Computed values

Q: What does WC give for ReMnPt4Ga2 in R-3m?
A: The net magnetic moment μ is 0.62 μ_B/atom.

Task: estimate the r²SCAN+rVV10 result for Y2AsPO8 in I-42d (remark: doubtful: it includes the strain energy of another functional's geometry).
Answer: ΔHf -2.73 eV/atom

Task: estimate the PBE+D3(BJ) result for TiPtS4 in P2/m (keeping the HfPtS4 lattice).
Answer: mean nearest-neighbour distance 2.421 Å and mean distance d_avg of the 6 nearest atoms from the Ti site 2.454 Å

Task: estimate the optB88-vdW result for Mn2AsP2 in P63/mmc.
Answer: density of states within about 0.2 eV of the Fermi energy 0.720 states/eV per atom

Task: estimate the GGA-PBEsol result for Ti2TaVS8 in Cmm2 (+1.5% (100) biaxial strain).
Answer: longest V–neighbour distance in the first coordination sphere 2.478 Å and lattice strain Δd/d0 of the (100) planes -0.459 %

Task: estimate the r²SCAN result for BaAl4 in I4/mmm (+4.5% (001) biaxial strain).
Answer: unit-cell edge length a 4.773 Å, c-axis length 10.97 Å, density 3.261 g/cc, mean nearest-neighbour distance 2.906 Å, shortest Ba nearest-neighbour distance 3.631 Å and longest Ba–neighbour distance in the first coordination sphere 3.635 Å
In the lab, unstrained BaAl4 (BaAl4 type, I4/mmm) shows a = 4.57, c = 11.25 Å. In the lab, unstrained BaAl4 (I4/mmm) shows a density of 3.54 g/cm³ (X-ray density).

Q: What does LDA give for ReVS3Te in P3m1 (remark: doubtful: it includes the strain energy of another functional's geometry)?
A: The ΔHf is -0.64 eV/atom.

Task: estimate the WC result for Ag2Se in Pn-3m.
Answer: conduction-band effective mass 0.27 mₑ
In experiments on Ag2Se (P212121), the electron mass is 0.32 m_e.

Q: What does WC give for NbW2C3 in P-62m (10 GPa)?
A: The density of states within about 0.2 eV of the Fermi energy is 0.410 states/eV per atom.

Q: What does GGA-PBE give for GeSi5N8 in Pm (-1.5% uniaxial strain along [010])?
A: The longest Si–neighbour distance in the first coordination sphere is 1.765 Å and the mean strain normal to the load axis is 0.280 %.

Q: What does MACE-MPA-0 (machine-learned potential) give for InGaAl2PAs3 in Amm2?
A: The ΔHf is -0.38 eV/atom.

Q: What does GGA-PBE give for a sheet of GeNBr?
A: The E_vac − E_CBM is 4.95 eV.

Q: What does LDA give for SnO in Pmn21 (remark: doubtful: it includes the strain energy of another functional's geometry)?
A: The ΔHf is -1.47 eV/atom.
In the lab, SnO (P4/nmm) shows a formation enthalpy of -280.7 kJ/mol (298 K).

Task: estimate the SevenNet-l3i5 (machine-learned potential) result for arsenopyrite FeAsS.
Answer: volume per atom 14.5 Å³ per atom
In the lab, it shows a volume of 14.62 Å³/atom (diffraction).

Task: estimate the GGA-PBEsol result for In2PI in R-3m (at 4.5 GPa).
Answer: density of states within about 0.2 eV of the Fermi energy 0.439 states/eV per atom and average electron speed at the Fermi level 7.174 10⁵ m/s

Task: estimate the GGA-PBEsol result for ScTaGe2Te2 in P4mm.
Answer: ΔHf -0.58 eV/atom